Calculated properties

crystal & space group & case & functional & remark & result & measured \\
\hline
tetragonal SrCaVO$_4$ & #107 & -1.6% uniaxial strain along [001] & revPBE & - & electronic DOS in a window of about ±0.2 eV centered on the Fermi energy 0.339 states/eV per atom; DOS spin polarization near E$_F$ 84.57 %; maximum spin magnetic moment on a single atom 0.752 μB & - \\
cubic bismuth ferrite (BiFeO$_3$) & #221 & - & DFT-PBE & - & electronic DOS in a window of about ±0.2 eV centered on the Fermi energy 0.526 states/eV per atom; DOS spin polarization near E$_F$ -61.85 %; maximum spin magnetic moment on a single atom 2.403 μB & BiFeO3 (R3c): ordered moment 3.75 μB (for Fe) \\
monoclinic Ni$_3$Ga$_2$Sn$_2$ & #8 & - & DFT-PBE & - & electronic DOS in a window of about ±0.2 eV centered on the Fermi energy 0.480 states/eV per atom & - \\
rhombohedral SrAl$_2$ZrO$_6$ & #155 & at 12 GPa & DFT-PBE & - & cell volume per atom 9.8 Å³/atom & - \\
V2IrNiSi2 & R3m & - & DFT-PBE & - & electronic DOS in a window of about ±0.2 eV centered on the Fermi energy 0.752 states/eV per atom & - \\
orthorhombic zirconium silicate (ZrSiO$_4$) & #31 & - & DFT-r2SCAN & - & ρ 4.933 g/cm³; mean nearest-neighbour distance 1.859 Å; a-axis lattice constant 3.005 Å; b-axis length 9.203 Å; cell length c 4.463 Å; avg. NN distance at the Zr site (6 neighbors) 2.073 Å & ZrSiO4 (zircon, I41/amd): density 4.7 g/cm³ (298 K) \\
CdSiO3 & C2/m & - & HSE06@PBE & - & calculated E$_g$ 3.88 eV & CdSiO3 (P21/c): band gap 5.1 eV (powder, 10 K, synchrotron UV-VUV luminescence excitation edge) \\
Ce2ZrO6 & P-3m1 & - & DFT-PBEsol & - & cell volume per atom 12.3 Å³/atom & - \\
tetragonal Ca$_2$SnGeF$_8$ & #99 & - & r2SCAN+rVV10 & - & heat of formation -3.22 eV atom⁻¹ & - \\
Mg3NAs & Pnma & - & DFT-PBEsol & - & calculated minimum vertical band gap 1.480 eV & - \\
TiRu2NbO8 & Cmmm & - & DFT-PBEsol & doubtful & cell volume per atom 10.7 Å³/atom & - \\
CuO & P42/mmc & +1.5% shear strain between [110] and [001] & DFT-PBE & - & calculated E$_g$ 0.00 eV & - \\
monoclinic ScCu$_2$GaO$_4$ & #10 & on the lattice of ScCu2InO4 & vdW-DF-C09 & - & calculated E$_g$ 1.13 eV & - \\
tetragonal In$_2$GaAlAs$_4$ & #111 & - & SCAN & - & calculated minimum vertical band gap 0.335 eV & - \\
rhombohedral RuCoSi$_4$ & #166 & at 6 GPa & DFT-r2SCAN & doubtful: the cell may not be fully relaxed & electronic DOS in a window of about ±0.2 eV centered on the Fermi energy 0.280 states/eV per atom & - \\
orthorhombic InAl$_2$As$_2$Sb & #44 & - & DFT (LDA) & doubtful & direction-averaged hole mass m$_h$ (harmonic mean) 0.405 m₀ & - \\